DFT results

| compound | symmetry | system | functional | electron work function [eV] | experiment |
|---|---|---|---|---|---|
| (0001)-oriented ScSnO2 surface | R-3m, rhombohedral | - | DFT (r2SCAN) | 2.98 | - |
| (0001)-oriented K4Ti9Sb6Te6 surface | R-3m, rhombohedral | - | r2SCAN+rVV10 | 2.84 | - |
| SrZr3N4 | R-3m | (0001) surface | DFT (r2SCAN) | 3.15 | - |
| (0001)-oriented Ta9Nb7C12N6 surface | P-31m, trigonal | - | DFT (r2SCAN) | 3.47 | - |
| (211)-oriented Zr3Al surface | Pm-3n, cubic | - | DFT (r2SCAN) | 3.64 | - |
| Nd11Ni4In9 | Cmmm | (110) surface, no spin | DFT (r2SCAN) | 3.10 | - |
| (211)-oriented vanadium surface | Im-3m, cubic | - | DFT (r2SCAN) | 3.94 | V (Im-3m): work function 4.3 eV |
| (100)-oriented Ba2Sb surface | I4/mmm, tetragonal | - | r2SCAN+rVV10 | 2.46 | - |
| (0001)-oriented Na6BiS2 surface | P-3m1, trigonal | - | r2SCAN+rVV10 | 2.43 | - |
| (301)-oriented Mo2AlB2 surface | P4/mbm, tetragonal | - | DFT (r2SCAN) | 4.34 | - |
| (100)-oriented Ti8O2N3 surface | C2/m, monoclinic | - | DFT (r2SCAN) | 4.52 | - |
| (001)-oriented ScWC2 surface | Pnma, orthorhombic | - | DFT (r2SCAN) | 5.10 | - |
| BaPtZn | P4/nmm | (001) surface | DFT (r2SCAN) | 1.95 | - |
| Ti2FeCo5 | P4/mmm | (112) surface | DFT (r2SCAN) | 4.43 | - |
| (100)-oriented MnCo4Al5 surface | P4/m, tetragonal | - | DFT (r2SCAN) | 4.13 | - |
| (111)-oriented Ta2WB2 surface | P4/mbm, tetragonal | - | DFT (r2SCAN) | 4.64 | - |
| (10-11)-oriented AcGa2 surface | P6/mmm, hexagonal | - | r2SCAN+rVV10 | 3.53 | - |
| Y6Zr3N8F2 | P-1 | (001) surface | r2SCAN+rVV10 | 2.54 | - |
| (021)-oriented TiMnSi2 surface | Pbam, orthorhombic | - | DFT (r2SCAN) | 4.58 | - |
| (111)-oriented MnCo2B surface | Pnma, orthorhombic | - | DFT (r2SCAN) | 4.24 | - |
| (110)-oriented Ag2PbBeS4 surface | I-4, tetragonal | - | r2SCAN+rVV10 | 5.68 | - |
| (10-3)-oriented MnFe4Ga surface | P-1, triclinic | - | DFT (r2SCAN) | 4.61 | - |
| (110)-oriented Sc2Hf2ZrGe3 surface | Cmcm, orthorhombic | - | DFT (r2SCAN) | 4.30 | - |
| (112)-oriented MnNiSi surface | Pnma, orthorhombic | - | DFT (r2SCAN) | 4.69 | - |
| (10-14)-oriented discandium carbide surface | R-3m, rhombohedral | - | DFT (r2SCAN) | 3.07 | - |
| (105)-oriented Sc3Ag2Zn2 surface | Immm, orthorhombic | - | DFT (r2SCAN) | 3.83 | - |
| (110)-oriented Ta2VO6 surface | P42/mnm, tetragonal | - | r2SCAN+rVV10 | 4.25 | - |
| Fr2Au | P-3m1 | (01-12) surface | r2SCAN+rVV10 | 1.90 | - |
| (0001)-oriented Ta3Hg2C2 surface | R-3m, rhombohedral | - | DFT (r2SCAN) | 4.54 | - |
| (10-10)-oriented D019 WIr3 surface | - | - | DFT (r2SCAN) | 5.18 | - |
| (110)-oriented Fe6CoPd surface | P4/mmm, tetragonal | - | DFT (r2SCAN) | 4.64 | - |
| (0001)-oriented Zr4O2N3 surface | R-3m, rhombohedral | - | DFT (r2SCAN) | 4.30 | - |